Calculated properties

| Formula | Space group | System | experiment | Method | Result |
|---|---|---|---|---|---|
| KScIn2Br6 | R3 | - | - | r2SCAN | lattice constant a 8.021 Å; unit-cell parameter c 19.26 Å |
| PdTiGe | P31m, no. 157 | Pt_Ti defect, 1 in 9 | - | r2SCAN | lattice constant a 6.567 Å; unit-cell parameter c 3.744 Å; average bond length at the dopant site (11 nearest neighbors) 2.851 Å; volumetric strain based on volume per atom -0.063 % |
| Cu3Ag5 | P4mm, no. 99 | Zn_Cu defect (site 1 of 3), 1 in 12 | - | r2SCAN | lattice constant a 2.878 Å; unit-cell parameter c 14.66 Å; average bond length at the dopant site (13 nearest neighbors) 2.731 Å; volumetric strain based on volume per atom 0.421 % |
| wolframite InTaO4 | P2/c | - | a = 4.826, b = 5.775, c = 5.155 Å (wolframite, powder XRD, on the paper's own axes) | HSE06 | lattice constant a 4.836 Å; cell length b 5.798 Å; unit-cell parameter c 5.164 Å; angle β between the conventional lattice vectors a and c 91.36 deg |
| InIr4Sr2Ge3 | C222, no. 21 | - | - | r2SCAN | lattice constant a 6.069 Å; cell length b 6.076 Å; unit-cell parameter c 10.57 Å |
| Sr2Cu2CoO2S2 | I4/mmm | Zn substituting for Cu, 1 in 8 | - | PBEsol | lattice constant a 3.811 Å; unit-cell parameter c 18.88 Å; average bond length at the dopant site (4 nearest neighbors) 2.363 Å; volumetric strain based on volume per atom 1.959 % |
| α-strontium metasilicate | - | H_O defect (site 4 of 5), 1 in 18 | - | r2SCAN | lattice constant a 12.33 Å; cell length b 7.172 Å; unit-cell parameter c 11.01 Å; average nearest-neighbor distance at the doped site 1.510 Å; volumetric strain based on volume per atom 1.479 % |
| SnCu2In2 | C2/c, no. 15 | - | - | PBEsol | lattice constant a 11.39 Å; cell length b 6.017 Å; unit-cell parameter c 6.667 Å; mass per unit volume 8.027 g/cm3; mean nearest-neighbour distance 2.579 Å; angle β between the conventional lattice vectors a and c 120.6 deg |